Simulation summary

Formula; Symmetry; Case; Theory; Result; experimental value
MoFe2Al; Fm-3m; -; PBEsol; average volume per atom 12.2 Å3/atom; -
InO2Sc; P6_3/mmc; -; PBEsol; average volume per atom 14.2 Å3/atom; -
ordered Ta0.75Nb0.25Ru; I4/mmm; -; rSCAN; density of states within about 0.2 eV of the Fermi energy 0.814 states/eV per atom; -
rutile FeF2; P42/mnm; +2% biaxial strain in the (001) plane, other dimensions held; PBEsol; largest local spin magnetic moment μ_spin 3.449 μB; unstrained FeF2 (rutile, P42/mnm): ordered moment 4.05 μB (powder, for Fe, neutron diffraction)
N8Sn6Sr; Imm2; -; HSE06@PBE; calculated energy band gap 2.64 eV; -
As2CNbTi2; P3m1; -; PBEsol; formation energy from the elements -0.73 eV per atom; -
HfS2Se2Ta; Pm; -; LDA; density of states within about 0.2 eV of the Fermi energy 0.349 states/eV per atom; -
Cu2CdSnO4; P-3m1; -3% uniaxial strain along [1-100]; r2SCAN; "density of states within about 0.2 eV of the Fermi energy 0.544 states/eV per atom; largest local spin magnetic moment μ_spin 0.000 μB"; -